Simulation summary

Crystal & Symmetry & System & Functional & Result & measured \\
\hline
Lu$_3$BO$_6$ & No. 36 & - & hybrid DFT (HSE06) & calculated band gap 6.3 eV & - \\
CrAlF$_5$ & No. 65 & - & r²SCAN+U & cell volume per atom 14 Å³ per atom & - \\
TiCl$_2$ & No. 227 & - & r²SCAN+U+rVV10 & net spin moment 0.0 μB per atom & - \\
MoAlRbI$_7$ & No. 4 & - & r²SCAN+rVV10 & theoretical density 4.49 g/cm3; energy relative to the most stable decomposition products 31 meV atom⁻¹; E$_{coh}$ per atom 2.87 eV/atom & - \\
Ba2Cd2Sb3 & C2/m & - & HSEsol & cell volume per atom 33 Å³ per atom & volume 33.44 Å³/atom (170 K, diffraction) \\
Tc$_2$W$_2$Pb$_3$O$_{13}$ & No. 1 & - & DFT (r2SCAN) & net spin moment 0.0 μB per atom & - \\
BaZn$_2$P$_2$O$_8$ & No. 150 & no spin & DFT (r2SCAN) & theoretical density 3.85 g/cm3; E$_{coh}$ per atom 5.15 eV/atom & - \\
V2Mo3SiB2 & C2 & - & DFT (r2SCAN) & ΔH$_f$ -0.6 eV/atom & - \\
MoClF$_2$ & No. 136 & - & r²SCAN+U & theoretical density 4.17 g/cm3; energy relative to the most stable decomposition products 33 meV atom⁻¹ & - \\
PdFeF$_5$ & No. 20 & - & r²SCAN+U & cell volume per atom 13 Å³ per atom & - \\
BiMnO$_5$P & No. 14 & - & r²SCAN+U & maximum local magnetic moment 4.21 Bohr magnetons; spontaneous magnetization 0.00 T; energetic preference for ferromagnetism over the lowest-lying alternative ordering -2 meV per magnetic atom & - \\
TaU$_2$ & No. 191 & - & DFT (r2SCAN) & modulus of rigidity (G) 128 GPa; elastic modulus (E) 305 GPa & - \\
RbLiBe2H6 & C2 & - & DFT (r2SCAN) & cell volume per atom 12 Å³ per atom & - \\
HgCsCl$_3$ & No. 152 & - & r²SCAN+rVV10 & cell volume per atom 31 Å³ per atom & HgCsCl3 (P21/c): volume 31.11 Å³/atom (diffraction) \\
LaAcS3 & Pnma & - & r²SCAN+rVV10 & energy change ΔE on losing sulfur as a solid 2.90 eV per S atom; first-stage gravimetric sulfur release capacity 3.5 % & - \\
Mn$_2$CsTe$_2$ & No. 69 & - & DFT (r2SCAN) & ΔH$_f$ -0.7 eV/atom & - \\
NpUSe$_5$ & No. 105 & - & DFT-PBE & maximum local magnetic moment 3.50 Bohr magnetons; spontaneous magnetization 0.40 T; absolute value of the spin polarization at E$_F$ 92 %; energetic preference for ferromagnetism over the lowest-lying alternative ordering 11 meV per magnetic atom & - \\
ScWF6 & P4/m & - & DFT (r2SCAN) & theoretical density 4.33 g/cm3; energy relative to the most stable decomposition products 169 meV atom⁻¹; E$_{coh}$ per atom 5.38 eV/atom & - \\
BiCs$_3$ & No. 225 & - & DFT-PBE & ΔH$_f$ -0.3 eV/atom & - \\
triclinic LiGa2IBr6 & P1 & - & r²SCAN+rVV10 & modulus of rigidity (G) 4.7 GPa; elastic modulus (E) 11.9 GPa & - \\
TaU$_2$N$_3$ & No. 194 & - & DFT (r2SCAN) & net spin moment 0.0 μB per atom & - \\
Sr4Mn2O7 & Amm2 & - & r²SCAN+U & theoretical density 4.95 g/cm3; DOS at E$_F$ 0.056 per eV per atom & - \\
Sr$_4$O$_2$TeSe & No. 99 & - & r²SCAN+rVV10 & theoretical density 4.77 g/cm3; energy relative to the most stable decomposition products 45 meV atom⁻¹; E$_{coh}$ per atom 4.92 eV/atom & - \\
Li11Sn4 & Pm-3m & - & DFT (r2SCAN) & cell volume per atom 19 Å³ per atom & - \\